formula, symmetry, case, experiment, functional, remark, result
1T-tin(IV) sulfide, -, under biaxial strain of -3% in the (0001) plane, -, r2SCAN+D3(BJ), -, "directional harmonic mean hole mass ⟨1/mh*⟩⁻¹ 0.555 m_e; elastic strain energy 23.15 meV/atom; average in-plane normal stress (+ tensile, − compressive) -5.655 GPa"
2H-germanium carbide, -, under 4.5 GPa pressure, -, TPSS, -, directional harmonic mean hole mass ⟨1/mh*⟩⁻¹ 0.466 m_e
B3 aluminum arsenide, -, "ε = -3.6% along [110], all other strain components zero", -, PBEsol, -, directional harmonic mean hole mass ⟨1/mh*⟩⁻¹ 0.248 m_e; elastic strain energy 13.00 meV/atom; uniaxial tensile stress (negative in compression) -5.146 GPa
delafossite copper(I) aluminate, #166, -, "hole mass = 0.6 m_e (delafossite 3R, single crystal, in the basal plane, 300 K, ARPES)", PBEsol, doubtful, directional harmonic mean hole mass ⟨1/mh*⟩⁻¹ 1.953 m_e
beta-cristobalite silicon dioxide, #122, -, -, LDA, -, directional harmonic mean hole mass ⟨1/mh*⟩⁻¹ 3.389 m_e
AlB2N2P, I-4m2, "-3.6% uniaxial strain along [100], other dimensions held", -, LDA, -, directional harmonic mean hole mass ⟨1/mh*⟩⁻¹ 0.308 m_e; elastic strain energy 19.61 meV/atom; uniaxial tensile stress (negative in compression) -19.52 GPa
Rb₄Br₃F, #221, -, -, PBEsol, doubtful, directional harmonic mean hole mass ⟨1/mh*⟩⁻¹ 6.025 m_e
zinc blende gallium(III) phosphide, #216, constrained to the AlP lattice, unstrained GaP (F-43m): hole mass = 0.5 m_e (mean value), PBEsol, -, directional harmonic mean hole mass ⟨1/mh*⟩⁻¹ 0.200 m_e